Calculated properties

When In2Te3 (sphalerite, high-temperature, F-43m) is measured, the band gap is 1.0 eV (298 K, approximate). Calculations on In₂Te₃ (Imm2) (geometry optimized at the r²SCAN+rVV10 level) with QSGW with the vertex yield a calculated band gap of 1.17 eV. As measured, CoP2 (P21/c) has a band gap of 0.34 eV (powder, temperature dependence of resistivity). With r2SCANh, we obtain for CoP₂ (P2₁/c) (structure relaxed at the r²SCAN level) a calculated band gap of 0.93 eV. As measured, LiCdP (F-43m) has a band gap of 1.3 eV (half-Heusler). Calculations on half-Heusler LiCdP (F4̄3m) with HSE06+D3 yield a calculated band gap of 1.66 eV. In the lab, SrTe (Fm-3m) shows a smallest direct gap of 3.6 eV (optical spectroscopy). Calculations on NaCl-type SrTe (geometry optimized at the r²SCAN+rVV10 level) with HSE06 yield a calculated band gap of 2.44 eV. With RPBE, we obtain for HfB2O5 (P21/c) a calculated band gap of 4.47 eV. Calculations on CuMnO₂ (C2/m) with r2SCAN+D3 yield a calculated band gap of 0.87 eV. In experiments on AlN (P63mc), the band gap is 6.2 eV (2H, 300 K). Calculations on wurtzite AlN (P6₃mc) with LDA yield a calculated band gap of 4.42 eV. As measured, Th3N4 (R-3m) has a band gap of 1.7 eV. Calculations on Th₃N₄ (R3̄m) with HSEsol yield a calculated band gap of 2.28 eV. With HSE06+D3, we obtain for TaCl₅ (C2/m) a calculated band gap of 3.96 eV. Calculations on Ba₆SbB₃S₁₂ (P2₁/c) (geometry optimized at the r²SCAN+rVV10 level) with B3LYP (remark: it relaxed far from the starting structure) yield a calculated band gap of 3.84 eV. In the lab, SnCl2 (Pnma) shows a band gap of 3.9 eV. Calculations on PbCl2-type SnCl₂ (geometry optimized at the r²SCAN+rVV10 level) with DD-RSH-CAM with spin-orbit coupling yield a calculated band gap of 4.52 eV. Experiment gives Cs2Hg3S4 (Ibam) a band gap of 2.81 eV (direct). Calculations on Cs2Hg3S4 (Ibam) (on the r2SCAN+rVV10 structure) with CAM-B3LYP yield a calculated band gap of 5.64 eV. With MS2, we obtain for NiSO₄ (Cmcm) a calculated band gap of 2.78 eV. As measured, Cs2MgGe3Se8 (P212121) has a band gap of 2.04 eV (orthorhombic). With BLYP, we obtain for Cs2MgGe3Se8 (P212121) (remark: it relaxed far from the starting structure) a calculated band gap of 1.39 eV. Measurements on ZnGeN2 (Pna21) find a band gap of 3.3 eV (approximate value). With rVV10, we obtain for orthorhombic ZnGeN2 (Pna21) a calculated band gap of 1.40 eV. With RPBE, we obtain for Sc3CrO6 (R-3) a calculated band gap of 2.15 eV. Calculations on Ba₂V₄Te₃O₁₈ (C2/c) with revPBE+D3 yield a calculated band gap of 2.84 eV. As measured, Ba5Nb4O15 (P-3m1) has a band gap of 3.78 eV (powder, diffuse reflectance). With HSE06 with spin-orbit coupling, we obtain for hexagonal perovskite Ba₅Nb₄O₁₅ (structure relaxed at the r²SCAN level) a calculated band gap of 4.13 eV. Calculations on TlCuSe2 (I-42d) with r2SCAN0 yield a calculated band gap of 0.65 eV. In the lab, AgI (P63mc) shows a band gap of 2.8 eV (wurtzite, 300 K). Calculations on β-AgI (P6₃mc) (geometry optimized at the r²SCAN+rVV10 level) with HSE06 yield a calculated band gap of 2.50 eV. When LaScO3 (Pnma) is measured, the band gap is 6.0 eV (onset of optical conductivity). With G₀W₀@r2SCAN, we obtain for orthorhombic perovskite LaScO₃ (structure relaxed at the r²SCAN level) a calculated band gap of 6.94 eV. As measured, Cs4PbBr6 (R-3c) has an optical gap of 3.94 eV (single crystal, 295 K, optical absorption). With PBE0, we obtain for zero-dimensional perovskite Cs₄PbBr₆ (R3̄c) (geometry optimized at the r²SCAN+rVV10 level) a calculated band gap of 5.42 eV. Calculations on Bi₃(TeO₆)(BO₃) (P6₃) (structure relaxed at the r²SCAN level) with HSE06 with spin-orbit coupling yield a calculated band gap of 3.58 eV. Calculations on Ba₄B₁₁O₂₀F (Cmc2₁) with MS2 yield a calculated band gap of 5.40 eV. Calculations on α-BeSO₄ with r2SCAN+D4 yield a calculated band gap of 7.96 eV. Experiment gives LuN (Fm-3m) a band gap of 1.55 eV (rock-salt). With r2SCAN+rVV10, we obtain for LuN (Fm-3m) a calculated band gap of 0.13 eV. Measurements on LaCuOSe (P4/nmm) find a band gap of 2.8 eV (ZrCuSiAs type). Calculations on LaCuOSe (P4/nmm) (structure relaxed at the r²SCAN level) with B3LYP yield a calculated band gap of 3.15 eV. When K3NaSn3Se8 (tetragonal) is measured, the band gap is 2.2 eV. With r2SCAN0, we obtain for K3NaSn3Se8 (P4/nbm) (on the r2SCAN+rVV10 structure) a calculated band gap of 3.29 eV. Calculations on Li₂ZnGe (F4̄3m) (structure relaxed at the r²SCAN level) with DD-RSH-CAM with spin-orbit coupling yield a calculated band gap of 0.13 eV. Calculations on K₃Cr₂P₃S₁₂ (P2₁/c) with PBE0 (remark: it relaxed far from the starting structure) yield a calculated band gap of 3.84 eV. In experiments on SrIn2O4 (Pnma), the band gap is 3.6 eV (tunnel structure). With QSGW, we obtain for calcium ferrite-type SrIn₂O₄ (structure relaxed at the r²SCAN level) a calculated band gap of 5.06 eV. Experimentally, ZnS2 (Pa-3) has a band gap of 2.7 eV. With evGW0, we obtain for ZnS₂ (Pa3̄) (structure relaxed at the r²SCAN level) a calculated band gap of 2.87 eV.